PET-MAD-S 1.6 (machine-learned potential) predicts that B2 LuAu (remark: without LO-TO splitting) has a top zone-centre optical mode of 85 cm^-1.
PBEsol gives ordered Si₀.₁₂₅Ge₀.₈₇₅ in P-43m (+2% biaxial strain in the (110) plane, other dimensions held) (remark: without LO-TO splitting) a top zone-centre optical mode of 362 cm^-1.
LDA gives TiO2 in C2221 (remark: without LO-TO splitting) a top zone-centre optical mode of 1037 cm^-1. In experiments on TiO2 (P42/mnm), the highest zone-centre phonon is 828 cm⁻¹ (300 K, polarised Raman).
MACE-MPA-0 (machine-learned potential) gives Ca₂LaIrO₆ in R-3 (remark: without LO-TO splitting) a top zone-centre optical mode of 639 cm^-1.
PBEsol predicts that Al6P5As in P3m1 (remark: without LO-TO splitting) has a top zone-centre optical mode of 472 cm^-1.
PBEsol gives CaZn₂P₂ in P-3m1 (remark: without LO-TO splitting) a top zone-centre optical mode of 300 cm^-1.
PBEsol predicts that LaSc₂F₉ in Cmmm (remark: without LO-TO splitting) has a top zone-centre optical mode of 603 cm^-1.
PBEsol predicts that ordered Mg₀.₅Zn₀.₅O in Cmmm (remark: without LO-TO splitting) has a top zone-centre optical mode of 590 cm^-1.
SevenNet-l3i5 (machine-learned potential) predicts that CoAgAl in F-43m (remark: not the ground state; without LO-TO splitting) has a top zone-centre optical mode of 224 cm^-1.
PBEsol gives TiSiO₄ in Cmmm (on the lattice of SnSiO4) (remark: without LO-TO splitting) a top zone-centre optical mode of 753 cm^-1.
PET-OMAD-S (machine-learned potential) predicts that Mo6InAs in Pm-3 (remark: without LO-TO splitting) has a top zone-centre optical mode of 260 cm^-1.
PBE+D3(BJ) gives TiS₂ in P-3m1 (remark: without LO-TO splitting) a top zone-centre optical mode of 383 cm^-1.